First-principles data

With PBE+SOC, we obtain for a (0001)-oriented slab of K (about 8 Å thick, with Cs for the outermost K) an E$_{vac}$ − E$_{F}$ of 2.07 eV.

With PBE+D3(BJ), we obtain for a Ta$_{Ti}$ center in TiSnS$_{3}$Se (P3m1) (1 in 4) a lattice parameter a of 3.551 Å, a c lattice constant of 11.72 Å, an average bond length at the dopant site (6 nearest neighbors) of 2.533 Å and a per-atom volume change ΔV/V$_{0}$ of 0.193 %.

With DFT-LDA, we obtain for N substituting for C (site 5 of 5) in Sn6C5Ge (P3m1) (1 in 15) a near-Fermi-level density of states (DOS, window half-width ≈ 0.4 eV) of 0.235 states/eV per atom.

Calculations on a sheet of Bi6Sb2Se7S5 with HSE06@PBE yield a computed bandgap energy of 1.27 eV.

Calculations on a 2D form of 2H-MoTe$_{2}$ (3 layers) with rev-vdW-DF2 yield an energy of cleavage of 0.37 J m-2.

Calculations on the (10-10) surface of BiPd (P63/mmc) (11.1 Å film) with GGA-PBEsol yield a mean nearest-neighbour (NN) spacing of 2.786 Å, a separation of the film's two opposite outermost atomic planes of 9.440 Å and a min. internuclear distance of 2.777 Å.

With revPBE, we obtain for CoCu$_{2}$ (P-3m1) an atomic volume of 11.9 Å³ per atom.

With PW91, we obtain for In$_{2}$Ga$_{3}$AlSb$_{5}$As (Cm) (remark: doubtful: it includes the strain energy of another functional's geometry) a ΔE$_{mix}$ vs. Cm In$_{2}$Ga$_{3}$AlAs$_{6}$ and Cm In$_{2}$Ga$_{3}$AlSb$_{6}$ of 15.72 meV/atom.

Calculations on PtGe$_{2}$ (1 0 0) (Pnnm) (5.8 Å film) with GGA-PBE yield a near-Fermi-level density of states (DOS, window half-width ≈ 0.2 eV) of 0.592 states/eV per atom.

Calculations on an Ir$_{Ru}$ center in RuNiAgAl$_{2}$ (I4mm) (1 in 5) with AM05 yield a near-Fermi-level density of states (DOS, window half-width ≈ 0.4 eV) of 0.451 states/eV per atom.

Calculations on Cd$_{2}$ZnTe$_{3}$ (11-20) (P3m1) (6.9 Å film) with DFT-LDA (remark: doubtful: it includes the strain energy of another functional's geometry) yield a surface energy γ of 0.43 J m-2.

Calculations on the (100) surface of Li2AgF6 (P42/mnm) (4.7 Å film) with GGA-PBE yield an E$_{vac}$ − E$_{F}$ of 8.40 eV.

With GGA-PBE, we obtain for the (10-10) surface of CoNiAs2 (P-3m1) (9.4 Å film) a mean nearest-neighbour (NN) spacing of 2.349 Å, a separation of the film's two opposite outermost atomic planes of 8.071 Å and a min. internuclear distance of 2.294 Å.

Calculations on ScAlN$_{2}$ (11-20) (R-3m) (7.6 Å film) with DFT-LDA (remark: doubtful: it includes the strain energy of another functional's geometry) yield a surface energy γ of 3.09 J m-2.

With DFT-LDA, we obtain for SiTe2 (P-3m1) a near-Fermi-level density of states (DOS, window half-width ≈ 0.2 eV) of 0.488 states/eV per atom and a mean magnitude of the group velocity on the Fermi surface of 5.546 10⁵ m/s.

Calculations on hexagonal diamond Si (10-10) (9.9 Å film, hydrogen-capped) with HSE06@PBE yield a computed minimum direct band gap of 1.414 eV. In the lab, bulk Si (Fd-3m) shows a smallest direct gap of 3.4 eV (298 K, at Γ).

With r²SCAN, we obtain for a 2D form of BiSb$_{3}$Te$_{6}$ (Cm) (2 layers) a computed bandgap energy of 0.57 eV. As measured, bulk BiSb3Te6 (alloy, R-3m) has a band gap of 0.17 eV (FTIR absorption edge).

With GGA-PBEsol, we obtain for a neutral F vacancy (site 1 of 5) in YLu2F9 (P-3m1) (36-atom cell) (remark: doubtful) a total magnetization of the cell of 1.004 μB.

Calculations on a Ga$_{Si}$ center in tetragonal WSi$_{2}$ (1 in 18) with GGA-PBE (remark: doubtful) yield a near-Fermi-level density of states (DOS, window half-width ≈ 0.4 eV) of 0.175 states/eV per atom.

With r²SCAN+rVV10, we obtain for a 2D form of Sc$_{2}$Te$_{3}$ (R-3m) (1 layer) (remark: doubtful: it includes the strain energy of another functional's geometry) an enthalpy of formation of -1.33 eV per atom.

Calculations on LaYSc2O6 (Pmn21) with SevenNet-0 (machine-learned potential) yield an atomic volume of 13.1 Å³ per atom.

Calculations on HfZrN (1 0 0) (Cmmm) (7.5 Å film) with AM05 yield an E$_{vac}$ − E$_{F}$ of 2.96 eV.

With DFT-LDA, we obtain for TaTe4 (P4/mcc) an atomic volume of 28.1 Å³ per atom. Experimentally, TaTe4 (P4cc) has a volume of 28.89 Å³/atom (diffraction).

Calculations on clinoenstatite-type MgGeO$_{3}$ (0 0 1) (10.3 Å film) with MACE-MPA-0 (machine-learned potential) yield a surface energy γ of 1.16 J m-2.